Calculated properties

Calculations on a sheet of Hf5S6Se4 (C2/m) (2 layers) with optB88-vdW yield a calculated smallest direct gap of 1.101 eV.

Calculations on TiInAgS3 (Cmcm) with DFT-HSE06 yield a calculated smallest direct gap of 0.402 eV and a directionally averaged hole effective mass (harmonic mean) of 0.183 m₀.

Calculations on the (11-20) Zn3Mg2S2Te3 surface (R3m) (4.2 Å slab) with DFT-HSE06 yield a calculated smallest direct gap of 3.572 eV.

With MS0, we obtain for BiNaK2 (P6_3/mmc) a calculated smallest direct gap of 0.276 eV.

With DFT-HSE06, we obtain for Bi2O3 (Pbcn) a calculated smallest direct gap of 3.102 eV. In the lab, Bi2O3 (β, tetragonal, P-421c) shows a band gap of 2.58 eV.

Calculations on the (100) Zn2Cd3Se2Te3 surface (Imm2) (8.7 Å slab) with DFT-HSE06 yield a calculated smallest direct gap of 2.115 eV.

With DFT-HSE06, we obtain for Cs2NH5 (Cm) a calculated smallest direct gap of 3.989 eV.

With DFT-HSE06, we obtain for Sr2ScBiO6 (P21/c) a calculated smallest direct gap of 3.973 eV.

With DFT (LDA), we obtain for the (10-10) surface of Li4BaBi2 (R-3m) (7.0 Å film) (remark: doubtful: the gap is so narrow that the bands may be crossed or inverted) a calculated smallest direct gap of 0.033 eV.

Calculations on the (100) Zn5MgO6 surface (C2/m) (19.1 Å slab) with EV93 yield a calculated smallest direct gap of 1.226 eV.

With rev-vdW-DF2, we obtain for a sheet of TiSnS3Se (Pm) (1 layer) a calculated smallest direct gap of 0.595 eV.

With HISS, we obtain for the (100) surface of Sr2ZnPAs (Cmc21) (8.4 Å film) a calculated smallest direct gap of 1.388 eV.

Calculations on ZnCdSe2 (Pmn2_1) with SCAN yield a calculated smallest direct gap of 1.192 eV. As measured, ZnCdSe2 (alloy, F-43m) has a band gap of 2.1 eV (experimental value quoted from Adachi's 2009 compilation).

Calculations on the (11-20) ScKSe2 surface (R-3m) (7.9 Å slab) with DFT-HSE06 yield a calculated smallest direct gap of 2.803 eV.

Calculations on the (001) ZnSe surface (P4_2/mnm) (12.0 Å slab) with HSEsol yield a calculated smallest direct gap of 2.823 eV. In experiments on bulk ZnSe (F-43m), the band gap is 2.6 eV (300 K).

Calculations on the (110) PdRb2Cl3I surface (Amm2) (10.3 Å slab) with DFT-PBEsol yield a calculated smallest direct gap of 1.161 eV.

With r²SCAN+D3(BJ), we obtain for the (010) Al3GaP2Sb2 surface (Cm) (4.1 Å slab) a calculated smallest direct gap of 2.162 eV.

Calculations on the (11-20) Ga4InP5 surface (R3m) (3.9 Å slab) with DFT (LDA) yield a calculated smallest direct gap of 1.984 eV.

Calculations on the (010) PdCs2Te2 surface (Immm) (16.4 Å slab) with DFT-r2SCAN yield a calculated smallest direct gap of 0.970 eV.

Calculations on CdBr2 (R-3m) with HSE06+D3 yield a calculated smallest direct gap of 4.097 eV.

Calculations on the (100) AlInSe2 surface (I4/mcm) (4.1 Å slab) with DFT-HSE06 (remark: doubtful) yield a calculated smallest direct gap of 0.524 eV.

Calculations on the (010) surface of HgZn2Se3 (Cc) (12.3 Å film) with DFT-HSE06 yield a calculated smallest direct gap of 1.935 eV.

With HSEsol, we obtain for the (110) AuScBaTe3 surface (Cmcm) (12.5 Å slab) (remark: doubtful: the cells may differ in a second way, such as a distortion that only some of them made, so their differences needn't come from the stated change) a calculated smallest direct gap of 1.599 eV.

Calculations on the (100) surface of LaRuAsO (P4/nmm) (4.1 Å film) with DFT-HSE06 yield a calculated smallest direct gap of 0.672 eV.